| crystal | symmetry | system | functional | result | observed |
|---|---|---|---|---|---|
| cubic Laves phase SrRh2 | - | - | DFT-PBEsol | formation enthalpy -0.21 eV per atom | - |
| CoCuAl3 | P3m1 | - | DFT-r2SCAN | volume 13.9 Å3/atom | - |
| SiGe | #187 | - | SevenNet-l3i5 (machine-learned potential) | formation enthalpy 0.03 eV per atom | - |
| beta-Sn | I41/amd | +1.6% biaxial strain in the (001) plane | WC | average DOS within approximately ±0.2 eV of the Fermi level 0.487 states/eV per atom; average band velocity magnitude at EF 12.93 10⁵ m/s; Drude ħω_p (rms average over x, y and z) 9.098 eV; intraband plasma energy for polarisation parallel to the basal plane 9.396 eV; Drude plasma frequency for light polarized along c 8.469 eV; ρ × λ (directional average) 8.303 10⁻¹⁶ Ω m² | - |
| GaAlP2 | #156 | - | DFT-PBEsol | bulk modulus K 86 GPa | - |
| K4ZnAs2 | #166 | (0001) in-plane biaxial strain of +2%, no out-of-plane cell relaxation | PET-MAD-S 1.6 (machine-learned potential) | energy relative to the unstrained structure 3.628 meV/atom; avg. in-plane stress (+ = tension) 0.721 GPa | - |
| Al | Fm-3m | - | DFT (LDA) | bulk modulus K 85 GPa | bulk modulus 75.5 GPa (99.996% purity) |
| NiAl | R-3m | - | DFT-PBEsol | volume 11.7 Å3/atom | NiAl (Pm-3m): volume 11.96 Å³/atom (diffraction) |
| Heusler ScPd2In | #225 | - | MS2 | average DOS within approximately ±0.2 eV of the Fermi level 0.470 states/eV per atom; average band velocity magnitude at EF 6.766 10⁵ m/s | - |
| Al4P3As | P-4m2 | - | DFT-PBEsol | electron band mass 0.30 mₑ | - |
| α-Mg | - | - | DFT-PBEsol | product of resistivity and electron mean free path in the ab plane 9.836 10⁻¹⁶ Ω m²; ρλ along the c-axis 9.298 10⁻¹⁶ Ω m² | - |
| D022 NbPd3 | #139 | - | DFT-PBEsol | volume 15.0 Å3/atom | volume 14.90 Å³/atom (diffraction) |
| AlB2-type ZrB2 | #191 | uniaxial [11-20] strain of +0.8% | PET-MAD-S 1.6 (machine-learned potential) | energy relative to the unstrained structure 0.793 meV/atom; stress along the uniaxial loading direction (positive for tension) 3.061 GPa | - |
| GaAlN2 | #166 | - | DFT-PBEsol | bulk modulus K 248 GPa | - |
| antifluorite Li2Se | Fm-3m | - | HSEsol | calculated VBM–CBM gap 3.73 eV | - |
| Hf2TiN3 | #164 | - | DFT-PBEsol | formation enthalpy -1.95 eV per atom | - |
| B2 MgTl | #221 | - | PET-OMAD-S (machine-learned potential) | volume 23.5 Å3/atom | volume 23.88 Å³/atom (diffraction) |
| Na2Zn | #140 | - | PBEsol+D3(BJ) | average DOS within approximately ±0.2 eV of the Fermi level 0.361 states/eV per atom | - |
| AgSn | #164 | same cell size and shape as AgAl | DFT-r2SCAN | frequency of the lowest Γ-point optical mode (negative values denote imaginary frequencies) 49.14 cm-1 | - |
| B2 HfRu | #221 | - | DFT-r2SCAN | volume 16.9 Å3/atom | volume 16.77 Å³/atom (diffraction) |
| CsCl-type RuSi | - | - | SCAN | calculated VBM–CBM gap 0.00 eV | RuSi (P213): band gap 0.31 eV (activated resistivity) |
| zinc-blende AlP | F-43m | - | PBEsol+D3(BJ) | volume 20.3 Å3/atom | - |
| In2AlP3 | #119 | - | DFT-PBEsol | elastic constant C13 57.31 GPa; elastic constant C33 101.9 GPa; elastic constant C44 47.16 GPa; νH 0.289; empirically estimated Vickers hardness 5.422 GPa; polycrystalline P-wave velocity 5.433 km s⁻¹ | - |
| rock-salt PbSe | - | uniaxial [001] strain of +1.5% | DFT-PBEsol | density ρ 8.283 g/cm^3; mean nearest-neighbour (NN) spacing 3.045 Å; shortest Pb–X distance (X in the first shell) 3.045 Å; largest Pb–ligand distance in the first coordination shell 3.094 Å; mean lateral strain ε_lat -0.113 % | unstrained PbSe (Fm-3m): density 8.1 g/cm³ (300 K) |